DFT results

Formula; Space group; Case; Functional; Remark; Result; expt.
rock-salt ScN; -; -; GGA-PBEsol; without LO-TO splitting; ω_max(Γ) 304 cm⁻¹; ScN (Fm-3m): highest zone-centre phonon = 340.7 cm⁻¹ (film, spectroscopic ellipsometry)
AgCu₃O₂; R-3m; -; GGA-PBEsol; -; calculated energy gap 0.69 eV; -
CuInSi; I4mm; -; rev-vdW-DF2; -; average volume per atom 17.4 Å^3/atom; -
InGa₄AlP₆; R3; +1% equibiaxial strain in (0001); GGA-PBEsol; -; "energy relative to the unstrained structure 2.312 meV/atom; half-trace of the in-plane stress tensor (compression negative) 1.764 GPa"; -